Calculated properties

NaAlPb (space group P4/nmm) | PW91 (remark: doubtful) | D(E) averaged from about 0.2 eV below to about 0.2 eV above EF: 0.202 states/eV per atom
marcasite-type FeSe₂ (space group Pnnm) | r²SCAN (remark: without LO-TO splitting) | ω_max(Γ): 318 cm-1
BaSrTi2O6 (space group P4/mmm), -0.5% uniaxial strain along [001] | PBE0 | calculated Eg: 4.0 eV [experiment: BaSrTi2O6 (alloy, Pm-3m): band gap 3.46 eV (film, optical absorption edge)]
4H-SiC (space group P63mc), +2.4% shear strain between [11-20] and [1-100] | PBEsol | lowest ω_opt(Γ) (< 0 if imaginary): 186.5 cm-1 | mean clamped-ion dielectric constant: 7.216 | long-wavelength refractive index n∞ averaged over polarisation directions: 2.686 [experiment: unstrained SiC (4H, P63mc): electronic permittivity 6.78 (along c), refractive index 2.64 (at 600 nm)]
Ga₅AlN₄P₂ (space group P3m1), (0001)-plane biaxial strain: -3% | PBEsol | calculated Eg: 0.0 eV
Ag2GaAlO4 (space group C2/m), at 5 GPa | HSE06@PBE | calculated minimum direct energy gap: 2.888 eV
B1 YN | PBE | shear modulus (VRH average): 122.0 GPa | VRH Young's modulus: 291.9 GPa | single-crystal elastic constant C11: 317.0 GPa | single-crystal elastic constant C12: 81.62 GPa | single-crystal elastic constant C44: 125.0 GPa
AlPS₄ (space group I222) | LDA (remark: doubtful: it relaxed to a cell whose proportions differ from the given one's by over 8%) | volume per atom: 23 Å³ per atom [experiment: AlPS4 (P222): volume 23.99 Å³/atom (diffraction)]
Ag₂GaAlS₄ (space group Fmm2) | r²SCAN | calculated Eg: 1.3 eV
Ga₆N₅P (space group Cm), (001)-plane biaxial strain: +1.5% | GFN1-xTB (tight binding) | total energy per atom referenced to zero strain: 3.093 meV/atom | ⟨σ∥⟩ (tension positive): 2.238 GPa
YLuSe2F2 (space group R-3m), +1.6% biaxial strain in the (0001) plane | MACE-MPA-0 (machine-learned potential) | volume per atom: 22 Å³ per atom
SbB₇N₈ (space group Amm2) | rev-vdW-DF2 | enthalpy of formation: -0.7 eV per atom
In3GaP3As (space group R3m), +1% biaxial strain in the (0001) plane | MACE-MPA-0+D3(BJ) (machine-learned potential) | total energy per atom referenced to zero strain: 2.025 meV/atom | ⟨σ∥⟩ (tension positive): 1.278 GPa
TiCuAl2 (space group R3m) | PBE | D(E) averaged from about 0.2 eV below to about 0.2 eV above EF: 0.605 states/eV per atom | polarization-averaged intraband plasma energy: 3.990 eV | ab-plane unscreened plasma frequency: 4.589 eV | free-carrier plasma energy in the c direction: 2.377 eV | direction-averaged ρλ: 15.11 10⁻¹⁶ Ω m² | ab-plane ρ × λ: 12.17 10⁻¹⁶ Ω m²
InGa2P3 (space group I-4m2) | PBE+D3(BJ) | calculated Eg: 1.3 eV
MoO₂ (space group P4₂/mnm), cell parameters taken from PbO₂ | HSE06 | calculated Eg: 0.0 eV